Sn2GeSi5 (Cmm2)
functional: PBE
calculated E_gap: 0.18 eV

Ga2PAs (Cm), +1.5% biaxial strain in the (001) plane
functional: HSE06@PBE
calculated min. direct gap: 1.353 eV
expt.: GaP0.5As0.5 (alloy, F-43m): smallest direct gap = 2.04 eV (polycrystal, 1e+17 carriers per cm³, 300 K, electroreflectance)

CsCl-type CsBr (Pm-3m)
functional: r²SCAN
Tm: 732.5 K
expt.: melting point = 636 °C, or 909 K (approximate)

TaVS5 (I4mm)
functional: PBEsol
a-axis lattice constant: 6.248 Å
cell length c: 11.07 Å
ρ: 3.013 g/cm3
average nearest-neighbor distance: 2.210 Å
shortest V–neighbor distance in the first coordination shell: 2.160 Å
first-shell V bond distance (max.): 2.225 Å

β-tin selenide, +1.6% uniaxial strain along [001]
functional: rev-vdW-DF2
remark: doubtful
calculated min. direct gap: 0.465 eV
expt.: unstrained SnSe (orthorhombic (GeS-type, Pnma)): smallest direct gap = 1.07 eV (single crystal, 20 K, photoreflectance)

Sb2SeTe2, 2D sheet, -0.5% biaxial strain in its plane
functional: SevenNet-l3i5 (machine-learned potential)
lowest zone-center optical phonon frequency (negative if imaginary): 31.06 cm-1

NbSTe (F-43m)
functional: PET-OMat-S (machine-learned potential)
remark: doubtful: the cell is unstable against strain in DFT
bulk modulus B0: 50 GPa

NaLiVO2 (Cm)
functional: PBE
cell volume per atom: 12.5 Å^3/atom

RhCuAl2 (P4/mmm)
functional: PBEsol
Debye temperature derived from elastic moduli: 455.3 K

Mg2Cd3Zn3O8 (P3m1), -1.2% biaxial strain in the (11-20) plane
functional: PBEsol
remark: doubtful: the gap is so narrow that the bands may be inverted
directional harmonic mean hole mass ⟨1/mh*⟩⁻¹: 0.588 m_0

SrB2VO6 (R-3)
functional: PBE+U
magnetic moment: 0.10 μ_B/atom

TiSi2O6 (C222), at 3 GPa
functional: PBEsol+U
cell volume per atom: 15.4 Å^3/atom

SnPtS2Se2, 2D sheet, +1.2% biaxial strain in its plane
functional: GLLB-SC
calculated min. direct gap: 2.038 eV

BiInBr6, 2D sheet, +4.8% biaxial strain in its plane
functional: PET-MAD-S 1.6+D3(BJ) (machine-learned potential)
lowest zone-center optical phonon frequency (negative if imaginary): 29.76 cm-1

Sn2GeSiO8 (Cmmm)
functional: LDA
me*: 0.21 m_0

tetragonal silver gallium sulfide, at 1 GPa
functional: CHGNet 0.3.0 (machine-learned potential)
cell volume per atom: 21.7 Å^3/atom
expt.: AgGaS2 (I-42d) at ambient pressure: volume = 21.15 Å³/atom (diffraction)

TaNb3Co8 (R3m), +3% biaxial strain in the (0001) plane
functional: r²SCAN
average DOS within approximately ±0.4 eV of the Fermi level: 1.462 states/eV per atom

CuAl2-type Zr2Rh
functional: AM05
average DOS within approximately ±0.2 eV of the Fermi level: 1.377 states/eV per atom

WCrSe4 (P-6m2), +4.5% shear strain between [1-100] and [0001]
functional: LDA
calculated min. direct gap: 0.440 eV

HfGeSi4N8 (Pm), +1.2% biaxial strain in the (001) plane
functional: PBEsol
me*: 0.78 m_0

MgCo6Sn6 (P6/mmm)
functional: PET-OMat-S (machine-learned potential)
bulk modulus B0: 122 GPa

AgTe (P63/mmc)
functional: PET-OMat-S (machine-learned potential)
relative energy E_rel (reference: Pnma structure): 45.23 meV per atom

Zn3HgSSe2Te (Pm)
functional: optB86b-vdW
cell volume per atom: 25.2 Å^3/atom

NiAl (P213)
functional: r²SCAN+SOC
cell volume per atom: 12.0 Å^3/atom
expt.: NiAl (Pm-3m): volume = 11.96 Å³/atom (diffraction)